Simulation summary

When monoclinic CaAl₄O₇ (calcium dialuminate) [No. 15] is calculated with PBE, the length of lattice vector a is 12.972 Å, the unit-cell edge length b is 8.963 Å, the lattice parameter c is 5.494 Å and the unit-cell angle β is 106.26 deg. Measurements on it find a = 12.886, b = 8.883, c = 5.442 Å (295 K, powder X-ray diffraction, on the paper's own axes).
We ran BLYP on hcp zinc [No. 194] (remark: it relaxed far from the starting structure) and found that its vL is 3.22 km s⁻¹, its vT is 1.85 km s⁻¹ and its Debye temperature is 198 K. In the lab, it shows a longitudinal speed of sound of 4187 m/s (293 K), a transverse speed of sound of 2410 m/s (from measured elastic properties) and a Debye temperature of 327 K (hcp, approximate).
We ran PBE0 on hexagonal Zr₅Ge₃ [No. 193] and found that its V/N is 19.6 Å³/atom.
When wurtzite copper hydride is calculated with B3LYP, the c33 is 135 GPa, the c44 is 34.9 GPa and the c66 is 34.0 GPa.